First-principles data

We ran r2SCAN on Ti3SbN3 [P4/mmm, tetragonal] (without spin polarization) and found that its formation energy per atom is -1.54 eV atom⁻¹.
When PaMn2Ge2 [I4/mmm, tetragonal] is calculated with r2SCAN, the maximum local moment m_max is 3.55 Bohr magnetons, the saturation magnetization is 0.06 T, the spin polarization ratio at the Fermi energy (absolute value) is 6 % and the min(E_non-FM) − EFM is -93 meV per magnetic atom.
We ran r2SCAN on NaSrNbVO6 [P21] and found that its formation energy per atom is -2.87 eV atom⁻¹.
We ran r2SCAN on CaNi3Se4 [P-6m2, hexagonal] and found that its maximum local moment m_max is 1.30 Bohr magnetons, its saturation magnetization is 0.00 T and its spin polarization ratio at the Fermi energy (absolute value) is 0.00 %.
When Cr2MnAs2 [C2/m] is calculated with r²SCAN+rVV10, the maximum local moment m_max is 3.74 Bohr magnetons, the saturation magnetization is 0.00 T, the spin polarization ratio at the Fermi energy (absolute value) is 0.00 % and the min(E_non-FM) − EFM is -230 meV per magnetic atom.
We ran r²SCAN+rVV10 on PrZrCl7 [Pc] and found that its mean atomic volume is 27.8 Å3/atom.
We ran HSE06 on Ag(HF)(NO3) [P212121, orthorhombic] and found that its calculated smallest valence-to-conduction band separation at the same k-point is 4.00 eV.
We ran r2SCAN on Ti3Ni2Al [Fd-3m, cubic] and found that its maximum local moment m_max is 0.31 Bohr magnetons, its saturation magnetization is 0.21 T, its spin polarization ratio at the Fermi energy (absolute value) is 47 % and its min(E_non-FM) − EFM is 10 meV per magnetic atom.
When NaTlRhMo2O3(PO4)3 [P-1] is calculated with r²SCAN+U, the bulk modulus B0 is 124 GPa.
We ran HSE06 on CaAs2O6 [P-31m, trigonal] and found that its calculated smallest valence-to-conduction band separation at the same k-point is 6.01 eV.
When Na4CdOF4 [P4/mmm, tetragonal] is calculated with r2SCAN, the mean atomic volume is 12.3 Å3/atom.
We ran r2SCAN on Na2Mg3Pb2 [Pmma, orthorhombic] and found that its formation energy per atom is -0.14 eV atom⁻¹.
When the ZrMn2Ru3 (10-12) surface [P-3m1, trigonal] is calculated with r2SCAN, the γ_surf is 2.06 J/m^2.
We ran r2SCAN on CaRu2O5 [P42/mnm, tetragonal] and found that its maximum local moment m_max is 0.98 Bohr magnetons, its saturation magnetization is 0.00 T and its min(E_non-FM) − EFM is -101 meV per magnetic atom.
We ran r2SCAN on ZrNb3Mn8 [Cm, monoclinic] and found that its mass per unit volume is 7.40 g/cc, its formation energy ΔEcp relative to the most competing phases is -4 meV per atom, its energy of cohesion is 4.31 eV atom⁻¹ and its N(EF) is 0.77 per eV per atom.
When TaGe9 [Cmcm] is calculated with r2SCAN, the mass per unit volume is 6.31 g/cc, the formation energy ΔEcp relative to the most competing phases is 73 meV per atom, the energy of cohesion is 4.28 eV atom⁻¹ and the N(EF) is 0.10 per eV per atom.
When AlMo3N5 [P4/nmm, tetragonal] is calculated with r2SCAN, the mass per unit volume is 6.16 g/cc, the formation energy ΔEcp relative to the most competing phases is 277 meV per atom, the energy of cohesion is 5.46 eV atom⁻¹ and the N(EF) is 0.19 per eV per atom.
We ran r²SCAN+rVV10 on YCuNiS4 [P2/m] and found that its mean atomic volume is 18.6 Å3/atom.
We ran HSEsol on Cs2RbNbSe4 [P21/c] and found that its calculated smallest valence-to-conduction band separation at the same k-point is 2.89 eV, its calculated band gap with SOC is 2.86 eV, its mass per unit volume is 4.24 g/cc and its formation energy ΔEcp relative to the most competing phases is 0 meV per atom.
We ran r²SCAN+U on ZnMn3Ti2O8 [Imm2, orthorhombic] and found that its mean atomic volume is 11.4 Å3/atom.
We ran r²SCAN+rVV10 on CuSc2O3(TeO3) [Pc, monoclinic] and found that its mean atomic volume is 11.7 Å3/atom.
We ran HSE06 on Cs2HgSn [Cmcm, orthorhombic] and found that its calculated bandgap is 0.74 eV.
We ran r2SCAN on MgHf2Ta2C2 [Cm, monoclinic] and found that its calculated bandgap is 0.00 eV.
We ran r2SCAN on ScTi2Mn [Pmmn, orthorhombic] and found that its mean atomic volume is 18.6 Å3/atom.
We ran r²SCANh on MgZnS2 [I-42d] and found that its net magnetic moment μ is 0.00 Bohr magnetons per atom.
We ran r2SCAN on MnRu3 [P63/mmc, hexagonal] and found that its formation energy per atom is -0.03 eV atom⁻¹.
When Au6AlSi [P-1, triclinic] is calculated with r2SCAN, the calculated bandgap is 0.00 eV.
When FeAlBO4 [Pnma] is calculated with r²SCAN+U, the shear modulus G is 72 GPa and the E is 191 GPa.
When TiIn2C [Cmcm] is calculated with r2SCAN, the formation energy per atom is -0.33 eV atom⁻¹.
When NiTiMoO6 [P21/c] is calculated with r²SCAN+U (remark: the magnetic order is undecided), the net magnetic moment μ is 0.22 Bohr magnetons per atom.
When the LaCuO3 (110) surface [Pm-3m, cubic] is calculated with r2SCAN (remark: may be polar), the γ_surf is 2.21 J/m^2.
We ran r²SCAN+rVV10 on diamond (C) and found that its mean atomic volume is 5.6 Å3/atom. As measured, it has a volume of 5.67 Å³/atom (283 K, diffraction).